monoclinic LaY₂F₃At₆ in Cm, no. 8 / r2SCAN+D3(BJ) (remark: without LO-TO splitting) / highest-frequency Γ mode without LO–TO splitting 273 cm-1
monoclinic Sc₂SiGeO₇ in Cm, no. 8 / DFT-PBEsol / static relative permittivity 12
orthorhombic FeB in Cmcm, no. 63, +2.4% biaxial strain parallel to (001) / r2SCAN+rVV10 / net spin moment 1.0 μB per atom; vs experiment: FeB (Pnma): net moment = 0.55 μB/atom (from magnetic isotherms, on a polycrystal)
tetragonal InAl₂N₃ in I4̄m2, no. 119 / MACE-MPA-0 (machine-learned potential) / volume per atom 12 Å^3/atom
trigonal ordered In₀.₅Al₀.₅As₀.₂₅Sb₀.₇₅ in P3m1, no. 156 / PET-MAD-S 1.6+D3(BJ) (machine-learned potential) / formation enthalpy -0.2 eV per atom
monoclinic CaGa₂O₄ in P2₁/m, no. 11 / DFT-PBEsol / electron effective mass m* 0.33 m_0
monoclinic Mg₂HfO₄ in C2/m, no. 12 / DFT-r2SCAN / highest zone-center phonon frequency of the computed cell 734.6 cm-1
orthorhombic NaZnCl₃ in Cmc2₁, no. 36 / r2SCAN+D3(BJ) / formation enthalpy -1.7 eV per atom